Compound & Space group & Case & Method & Result & experiment \\
\hline
33R-silicon carbide & - & - & PET-OMat-S (machine-learned potential) & volume 10.5 Å³ per atom & SiC (P3m1): volume = 10.33 Å³/atom (diffraction) \\
BiAlNi₆ & Pmm2 & - & PET-OMat-S (machine-learned potential) & volume 12.6 Å³ per atom & - \\
VMgSrO₄ & I4mm & at a pressure of 15 GPa & r2SCAN & net magnetic moment 0.14 μB per atom & - \\
rutile molybdenum dioxide & - & -3% strain along [110], no Poisson relaxation & PBE & density of states within about 0.2 eV of the Fermi level 0.314 states/eV per atom; spin polarisation near the Fermi level 55.37 %; largest spin moment on one atom 1.102 μB; energy relative to the unstrained cell 16.07 meV/atom; uniaxial stress, positive in tension -14.87 GPa & - \\
EuTl2 & P63/mmc & - & PBEsol & net magnetic moment 2.34 μB per atom & - \\
Al₂Ti₈C₃N₃ & P-3m1 & - & PBE & density 4.544 g/cm³; mean distance to the nearest neighbour 2.195 Å; lattice constant a 3.043 Å; lattice constant c 23.46 Å; mean distance from the Ti site to its first shell of neighbours 2.131 Å & - \\
HfSrO₂F₂ & R3m & - & SevenNet-l3i5 (machine-learned potential) & lowest optical phonon at the zone centre (negative if imaginary) 91.32 cm⁻¹ & - \\
ordered Mg₀.₂₅Zn₀.₇₅S & Pm & -2.4% [010] uniaxial strain & PBEsol & computed smallest direct gap 2.221 eV & Mg0.25Zn0.75S (alloy, P63mc): band gap = 3.95 eV (film, 300 K, optical transmission) \\
4H diamond (carbon) & P6₃/mmc & - & PBEsol & density 3.541 g/cm³; mean distance to the nearest neighbour 1.538 Å; lattice constant a 2.508 Å; lattice constant c 8.273 Å; mean distance from the C site to its 4 nearest neighbours 1.541 Å & C (phase not stated): density = 3.52 g/cm³ (single crystal, 298 K, listed as crystal) \\
NiCu₃ & I4/mmm & +1% [100] uniaxial strain & r2SCAN & mean Fermi velocity 5.938 10⁵ m/s; energy relative to the unstrained cell 0.299 meV/atom; uniaxial stress, positive in tension 1.008 GPa & - \\
Si3Ge2Sn & Imm2 & -0.8% uniaxial strain along [100] & PBEsol & volume 23.1 Å³ per atom & - \\
LaYAl2O6 & I-42m & - & MACE-MPA-0 (machine-learned potential) & volume 10.8 Å³ per atom & - \\